- MgTeSe4 (P2/c): r²SCAN density of states N(E) averaged over approximately EF ± 0.4 eV 0.413 states/eV per atom
- BaLaAu2As2 (P-3m1): PET-OMat-S (machine-learned potential) softest optical mode frequency at q = 0 (negative if unstable) 54.93 cm⁻¹
- RuAl7 (Cmmm): r²SCAN (remark: without LO-TO splitting) top zone-centre optical mode 381 cm⁻¹
- CaAg2Ge2 (Fmmm): HSE atomic volume 21 Å³ per atom [experimental value: CaAg2Ge2 (I4/mmm): volume 20.49 Å³/atom (diffraction)]
- AuSbO4 (I-4): optB88-vdW harmonic mean of the directional hole effective masses 2.476 m_e
- ordered TaMo0.5W1.5 (Cmmm): r²SCAN density of states N(E) averaged over approximately EF ± 0.2 eV 0.490 states/eV per atom, direction-averaged Drude plasma frequency 6.780 eV, orientation-averaged ρλ product 9.407 10⁻¹⁶ Ω m²
- ScAl2N3 (I-4m2): SevenNet-0 (machine-learned potential) incompressibility 186 GPa
- TlAlPAs (R3m): r²SCAN mass density 5.575 g cm⁻³, ⟨dNN⟩ 2.483 angstrom, unit-cell edge length a 4.140 angstrom, c 40.60 angstrom, Tl-site bond length averaged over the 4 nearest neighbours 2.592 angstrom
- GaAl2SbP2 (Cm): GGA-PBEsol (remark: doubtful) harmonic mean of the directional hole effective masses 0.387 m_e
- ScAgSi (P-6m2): GGA-PBEsol atomic volume 17 Å³ per atom
- Sr2CaPbTe4 (P2/m): optB88-vdW (remark: doubtful: it includes the strain energy of another functional's geometry) formation enthalpy -1.5 eV atom⁻¹
- KCuO (I4/mmm): HSE atomic volume 20 Å³ per atom [experimental value: volume 19.82 Å³/atom (diffraction)]
- hexagonal LiO (P63/mmc), +3% shear strain between [0001] and [11-20]: HSE06+BSE ground-state direct-exciton binding energy 2.555 eV, E_opt (first bright exciton) 3.630 eV
- palladium silicide (P-62m): r²SCAN atomic volume 14 Å³ per atom [experimental value: volume 13.94 Å³/atom (diffraction)]
- BN (P-6m2), +0.5% uniaxial strain along [0001]: HSE calculated Eg^dir 5.839 eV [experimental value: BN (hexagonal (layered), P63/mmc): smallest direct gap 6.42 eV (film, 300 K, photocurrent excitation spectroscopy)]
- YTl2BiSe4 (P2/m): GGA-PBEsol Debye temperature from elastic wave velocities 193.1 K
- Y3Fe2Hg (P4/mmm): PBEsol+DMFT (remark: not the ground state) maximum long-time d-shell magnetic moment in the paramagnetic phase 1.198 μ_B, largest instantaneous d-shell moment m_inst 2.024 μ_B, quasiparticle mass renormalisation 2.137
- TiSiC2 (P3m1): GGA-PBEsol (remark: doubtful) static εr 23
- LaBiFe2O6 (R32): HSE atomic volume 12 Å³ per atom
- ZnPSeS2 (P-1): rVV10 incompressibility 33 GPa
- MgB2SiO6 (R-3): vdW-DF2 (remark: doubtful: it includes the strain energy of another functional's geometry) formation enthalpy -2.7 eV atom⁻¹
- PtNi3 (R-3m): r²SCAN net spin moment 0.7 Bohr magnetons per atom [experimental value: Ni0.75Pt0.25 (alloy): saturation moment per atom 0.44 μB]
- Sr2LuBiO6 (C2/m): SevenNet-0 (machine-learned potential) formation enthalpy -2.5 eV atom⁻¹
- K2PdH6 (Fm-3m): MS1 me* 0.63 m_e